1. Sc2PdAg in Fm-3m: PET-OMat-S (machine-learned potential) (remark: without LO-TO splitting) highest zone-center phonon frequency 216 cm⁻¹
2. Sc$_4$Pd$_5$In in P4/mmm: r²SCAN+SOC formation energy -0.9 eV per atom
3. C$_4$Cl$_3$CoO$_4$Si in R3, at 3 GPa: HSE06+D3 lattice constant a 9.362 Å, lattice constant c 8.445 Å, density 2.373 g/cm³, mean distance to the nearest neighbour 1.465 Å, shortest distance from C to its first shell of neighbours 1.133 Å, longest distance from C to its first shell of neighbours 1.141 Å
4. BaPb$_4$Te$_5$ in Immm: SCAN (remark: doubtful: it includes the strain energy of another functional's geometry) formation energy -0.7 eV per atom
5. Nb5Si3 in I4/mcm, -1.5% uniaxial strain along [100]: GGA-PBEsol volume 16 Å³ per atom [observed: unstrained Nb5Si3 (I4/mcm): volume = 15.91 Å³/atom (diffraction)]
6. Y$_2$TaNbO$_8$ in P2: DD-RSH-CAM onset of strong absorption (10 per μm) 6.914 eV, reflectance at 589 nm 11.22 %, refractive index at 589 nm 2.007, extinction coefficient at 589 nm 0.000, refractive index at 193 nm 2.486, extinction coefficient at 193 nm 0.001
7. BaHg$_2$Bi$_4$ in Cmmm: r²SCAN+D3(BJ) density 10.27 g/cm³, mean distance to the nearest neighbour 3.062 Å, lattice constant a 4.705 Å, lattice constant b 19.64 Å, lattice constant c 4.808 Å, mean distance from the Hg site to its 5 nearest neighbours 3.009 Å
8. MoCoSi in F-43m: GGA-PBEsol density of states within about 0.2 eV of the Fermi level 1.411 states/eV per atom, mean Fermi velocity 1.869 10⁵ m/s, spin polarisation near the Fermi level 27.61 %, shear modulus (Hill average) 89.67 GPa, Young's modulus (Hill average) 237.2 GPa, largest spin moment on one atom 0.267 μB